Calculated properties

Task: estimate the LDA result for γ′-TaCo₃.
Answer: volume 11 Å3/atom
In the lab, TaCo3 (Pm-3m) shows a volume of 12.36 Å³/atom (diffraction).

Q: What does r2SCAN give for MnPb4 [Im-3m] (remark: without LO-TO splitting)?
A: The ω_max(Γ) is 174 cm^-1.

Q: What does r2SCAN give for SrZrF6 [Fm-3m]?
A: The formation energy per atom is -4.1 eV atom⁻¹.

Q: What does PET-OMat-S (machine-learned potential) give for Rb₂MnCl₄Br₂ [I4/mmm]?
A: The volume is 31 Å3/atom.

Task: estimate the r2SCAN result for Mg₂CuInS₄ [I4̄2m].
Answer: lowest zone-center optical phonon frequency (negative if imaginary) 80.94 cm^-1, mean κ_lat (T = 300 K) 8.317 W m-1 K-1, in-plane (⊥ c) lattice thermal conductivity at 300 K 9.088 W m-1 K-1, lattice thermal conductivity κL along c at 300 K 6.776 W m-1 K-1 and lattice thermal conductivity (κxx + κyy + κzz)/3 at 300 K with one isotope per element 8.389 W m-1 K-1

Q: What does HSE06 give for CaAuAgIn [F-43m] (remark: without LO-TO splitting)?
A: The ω_max(Γ) is 198 cm^-1.

Task: estimate the r2SCAN result for Mg2PtAg [Fm-3m] (remark: without LO-TO splitting).
Answer: ω_max(Γ) 285 cm^-1

Task: estimate the PBEsol result for LaRh3Ga2 [P6/mmm].
Answer: volume 17 Å3/atom